Computed values

Task: estimate the PBEsol result for RuIn$_3$ (P4$_2$/mnm).
Answer: V/N 22.0 Å3/atom

Q: What does r2SCAN give for Sr2Fe2OSe2F2 (I4/mmm)?
A: The V/N is 17.3 Å3/atom.

Q: What does EAM (force field) give for Pt$_{10}$PdAu (C2/m)?
A: The V/N is 15.2 Å3/atom.

Q: What does SevenNet-l3i5 (machine-learned potential) give for Au$_4$GeBi$_2$S (I4/mmm)?
A: The V/N is 22.5 Å3/atom.

Task: estimate the r2SCAN+rVV10 result for ScInAlN$_3$ (P3m1) (+1% (0001) biaxial strain).
Answer: V/N 10.9 Å3/atom

Experiment gives Ba (Im-3m) a volume of 63.44 Å³/atom (300 K, diffraction).
Task: estimate the r2SCAN result for hcp barium (relaxed from Cmcm).
Answer: V/N 65.9 Å3/atom

Q: What does GFN1-xTB (tight binding) give for InGa3N4 (I-42m)?
A: The V/N is 13.8 Å3/atom.

Task: estimate the SevenNet-0 (machine-learned potential) result for Ni3PtAl8 (Pm-3m).
Answer: V/N 15.6 Å3/atom

Task: estimate the LDA result for CaPtCu2 (R3m).
Answer: V/N 17.9 Å3/atom

Task: estimate the r2SCAN result for Ni3ZnC (Pm-3m) (+1.6% biaxial strain in the (001) plane).
Answer: V/N 10.6 Å3/atom

Q: What does r2SCAN+SOC give for MoRu$_3$ (P6$_3$/mmc)?
A: The V/N is 14.0 Å3/atom.

Q: What does PET-MAD-S 1.6 (machine-learned potential) give for SrCuIn2Ge (I4mm)?
A: The V/N is 22.9 Å3/atom.

Task: estimate the mBEEF result for MgZn$_2$O$_3$ (P$\bar{3}$m1).
Answer: V/N 9.7 Å3/atom

Task: estimate the SevenNet-l3i5 (machine-learned potential) result for Rb$_2$AgZrOF$_5$ (I4mm).
Answer: V/N 19.2 Å3/atom

Q: What does PBEsol give for MgCd$_4$SeS$_4$ (I$\bar{4}$)?
A: The V/N is 24.9 Å3/atom.

Q: What does PBEsol give for CdSnCl$_6$ (R$\bar{3}$)?
A: The V/N is 24.5 Å3/atom.